First-principles data

1. Ca₃O₁₆Sc₉ (Pm): DFT (r2SCAN) magnetization M 0.0 Bohr magnetons per atom
2. Ir₂Mo₆N₃Os₇ (Cm): DFT (r2SCAN) magnetization M 0.0 Bohr magnetons per atom
3. ordered Sn₀.₁₂₅Ge₀.₈₇₅ (P4̄3m): hybrid DFT (HSE06) computed direct band gap 0.21 eV, computed E_gap with SO coupling 0.08 eV; vs experiment: Sn0.125Ge0.875 (alloy, Fd-3m): band gap 0.44 eV (film, 295 K, micro-photoluminescence peak of the direct band-edge emission)
4. CdN₄Na₂Os (I4̄2m), face: (0 0 1): DFT (r2SCAN) contribution of {001} to the surface area of the equilibrium crystal shape (ECS) 6 %